Simulation summary

Heusler NbCo2Al in Fm-3m
functional: BEEF-vdW
lowest optical phonon at the zone centre (negative if imaginary): 212.6 cm⁻¹

Be2Zn in Fd-3m
functional: HSE06 hybrid DFT
density of states within about 0.2 eV of the Fermi level: 0.101 states/eV per atom
shear modulus (Hill average): 93.09 GPa
Young's modulus (Hill average): 218.9 GPa
elastic constant C11: 227.1 GPa
elastic constant C12: 55.19 GPa
elastic constant C44: 98.19 GPa

AsGaSZn in R3m
functional: GGA-PBEsol
volume: 21.0 Å³/atom

Cs2TaNbO6 in Imm2
functional: GGA-PBEsol
remark: doubtful: it relaxed to a cell whose proportions differ from the given one's by over 8%; without LO-TO splitting
highest zone-center phonon frequency: 886 cm-1

ScInSb2S6 in R3m
functional: optB88-vdW
mean electron effective mass: 0.67 m_e

In3Te4 in R-3m, -0.5% biaxial strain in the (0001) plane
functional: rVV10
volume: 32.3 Å³/atom

Al3BN3P in P3m1
functional: GGA-PBEsol
volume: 10.9 Å³/atom

Cl6IrK2Li in I4/m, using the Rb2LiIrCl6 cell parameters
functional: r2SCAN meta-GGA
lowest optical phonon at the zone centre (negative if imaginary): -26.21 cm⁻¹

fluorite-type AuIn2
functional: DFT-LDA
formation energy: -0.30 eV/atom
experiment: formation enthalpy -18 kcal/mol, or -0.26 eV/atom (298.15 K)

TeS3 in R-3c
functional: HSE12
density of states within about 0.2 eV of the Fermi level: 0.294 states/eV per atom

GaHf2Ni2Sb in I-42d
functional: GGA-PBEsol
mean electron effective mass: 0.54 m_e

GeNa2PbTe4 in I-42m
functional: GGA-PBEsol
volume: 29.7 Å³/atom

C54 titanium digermanide in Fddd, -0.5% biaxial strain parallel to (001)
functional: DFT-LDA
density of states within about 0.2 eV of the Fermi level: 0.348 states/eV per atom
energy relative to the unstrained cell: 0.681 meV/atom
mean in-plane stress, positive in tension: -1.293 GPa

C2Ta2Ti in Immm, using the HfTa2C2 cell parameters
functional: HSE06 hybrid DFT
calculated band gap: 0.00 eV

Co7Ag in Fm-3m
functional: r²SCAN+rVV10
volume: 11.5 Å³/atom

BrCsF2 in Pnnm, +0.5% biaxial strain parallel to (010)
functional: WC
volume: 25.7 Å³/atom

CuScSrTe3 in P21/m
functional: GGA-PBEsol
shear modulus (Hill average): 21.86 GPa
Young's modulus (Hill average): 55.92 GPa
Poisson's ratio (Hill average): 0.279
longitudinal speed of sound in a polycrystal: 3.510 km/s
transverse speed of sound in a polycrystal: 1.943 km/s
elastic Debye temperature: 213.1 K

Al4GeHfO10 in Amm2
functional: GGA-PBEsol
calculated band gap: 3.93 eV

CaIMgSb in R-3m
functional: rVV10
volume: 33.5 Å³/atom

PtS4Se2Sn3Te2 in P1
functional: PET-OMat-S+D3(BJ) (machine-learned potential)
remark: without LO-TO splitting
highest zone-center phonon frequency: 285 cm-1

Cd2Ga3InO8 in R-3m
functional: DSH
calculated smallest direct gap: 4.167 eV

VW3 in Fm-3m
functional: GGA-PBEsol
electron-phonon coupling constant λ: 0.185
electrons' mean free path at 300 K: 23.15 nm

AgCuS in P63/mmc
functional: GGA-PBEsol
density of states within about 0.2 eV of the Fermi level: 0.043 states/eV per atom

MoRh2 in Immm
functional: HSE06 hybrid DFT
volume: 14.0 Å³/atom

V4W in R-3m
functional: r²SCAN+SOC
volume: 13.8 Å³/atom

PbSe4Sr3 in Pmmm
functional: r2SCAN meta-GGA
lattice constant a: 4.422 Å
lattice constant b: 6.253 Å
lattice constant c: 8.852 Å
density: 5.332 g/cm³
mean distance to the nearest neighbour: 3.123 Å

InN2Sc in P4mm
functional: r2SCAN meta-GGA
hole mass (harmonic mean over directions): 0.700 m_e

Al3As2InSb2 in Pm
functional: r2SCAN meta-GGA
volume: 27.3 Å³/atom

AgF6Ti in P-1, +0.5% biaxial strain parallel to (001)
functional: HISS
calculated band gap: 3.88 eV

1T-HfSe2 in P-3m1, +2% uniaxial strain along [0001]
functional: HSE06+D3(BJ)
calculated smallest direct gap: 2.242 eV
experiment: unstrained HfSe2 (1T, P-3m1): smallest direct gap 2.02 eV (reflectivity)

C4HfVW2 in I4/mmm
functional: GGA-PBEsol
bulk modulus: 336 GPa

GaPO4 in F-43m
functional: r2SCAN meta-GGA
lowest optical phonon at the zone centre (negative if imaginary): -129.2 cm⁻¹
mean electronic relative permittivity: 2.052
long-wavelength refractive index (mean over directions): 1.433
birefringence (extraordinary less ordinary index): 0.000
experiment: GaPO4 (P3121): electronic permittivity 2.57 (optical); GaPO4 (cristobalite type): refractive index 1.56 (at 589 nm)